Calculated properties

compound; space group; system; method; remark; result; measured
trigonal ordered GeS1.4Se0.6; P3m1, No. 156; Sb-for-Se substitution (site 2 of 3), on 1 of 12 sublattice sites; PBE+D3(BJ); -; average DOS within approximately ±0.4 eV of the Fermi level 0.152 states/eV per atom; -
WMo6; C2/m; (100) surface, 9.0 Å film; revPBE; -; workfunction 3.85 eV; -
monoclinic Y3Sc4N7; C2/m, No. 12; -; r2SCAN; -; "cell length a 10.97 Å; unit-cell parameter b 3.316 Å; length of lattice vector c 9.922 Å"; -
monoclinic IrSe2 (iridium diselenide); C2/m, No. 12; -; r2SCAN; -; mean atomic volume 19.6 Å^3/atom; IrSe2 (Pnma): volume 19.35 Å³/atom (diffraction)
trigonal LuF3 (lutetium fluoride); P-3m1, No. 164; (11-20) face, 7.7-Å-thick slab; WC; -; electron affinity (EA) 1.73 eV; -
NiTiO2Br2; Pmm2; sheet, 1 layer; LDA+U; doubtful; ionization potential 6.56 eV; -
monoclinic SbNbSe4; P2/m, No. 10; -; PBE+D3(BJ); -; E_f -0.49 eV/atom; -
Ti2AlN; P63/mmc; neutral Ti vacancy, 32-atom cell; PBE; -; average DOS within approximately ±0.4 eV of the Fermi level 0.446 states/eV per atom; -
ZB gallium arsenide; -; -; PBEsol; -; calculated band gap 0.43 eV; band gap 1.42 eV (zincblende, 297 K, earlier measurement quoted from literature)
SnSiGe2; Pmn21; (100) surface, 10.3 Å film, hydrogen-capped; PBEsol; -; E_surf with the bulk solid and H2 molecules as reference states 0.287 J m⁻²; -
rhombohedral Al5Ti2; R-3m, No. 166; -; PW91; -; average DOS within approximately ±0.4 eV of the Fermi level 0.652 states/eV per atom; -
orthorhombic ReMoS2Te2; Imm2, No. 44; (110) face, 10.2-Å-thick slab; r2SCAN; -; ionization potential 4.71 eV; -
monoclinic Li2HfO3 (lithium hafnate); C2/c, No. 15; -; PBEsol; -; mean atomic volume 9.8 Å^3/atom; -
C49 hafnium digermanide; -; -; PBEsol; -; average DOS within approximately ±0.2 eV of the Fermi level 0.268 states/eV per atom; -
orthorhombic perovskite sodium zinc fluoride; -; (001) face, 10.8-Å-thick slab; PBEsol; -; "average nearest-neighbor distance ⟨dNN⟩ 2.052 Å; film thickness t from the outermost nuclear positions 9.881 Å; smallest interatomic separation 1.899 Å"; -
Sn3GeTeS3Se4; -; sheet; PET-OMat-S (machine-learned potential); doubtful: the cell and its end members may not have kept one structure; mixing enthalpy ΔH_mix with respect to Sn3GeS4Se4 and Sn3GeTe4Se4 in the same 2D structure -4.509 meV per atom; -
trigonal Al2YSi2; P-3m1, No. 164; (11-20) face, 10.4-Å-thick slab; PBEsol; -; DOS at the Fermi level 0.288 states/eV per atom; -
tetragonal MnVP; P4/nmm, No. 129; (100) face, 8.7-Å-thick slab; WC; doubtful; "average DOS within approximately ±0.2 eV of the Fermi level 0.892 states/eV per atom; spin polarization near the Fermi level -4.30 %; maximum atom-resolved spin moment 2.992 μB"; -
ZnO; R3m; neutral Li interstitial, under +1% of biaxial strain in the (111) plane, 32-atom cell; PBE; -; max. displacement of host atoms 0.150 Å; -
stishovite (silica); -; (100) face, 14.8-Å-thick slab; HSE06@PBE; -; ionization potential 9.93 eV; SiO2 (amorphous): ionisation energy 9.4 eV
γ-CuTi-type AgTi; -; (110) face, 6.1-Å-thick slab; LDA; -; workfunction 4.33 eV; -
orthorhombic MnPBr; Pca21, No. 29; (100) face, 11.7-Å-thick slab; PBE; not the ground state; maximum atom-resolved spin moment 3.581 μB; -
TiMoP; Pmn21; W substituting for Mo (7-fold site), 12.5% W; PBEsol; -; "cell length a 3.301 Å; unit-cell parameter b 6.510 Å; length of lattice vector c 7.822 Å; ⟨dNN⟩ (dopant site, 7-fold coordination) 2.646 Å; relative change in volume per atom -0.018 %"; -
monoclinic Ni2Co3Si10; C2/m, No. 12; (001) face, 8.0-Å-thick slab; r2SCAN; doubtful: it includes the strain energy of another functional's geometry; specific surface energy 2.01 J m⁻²; -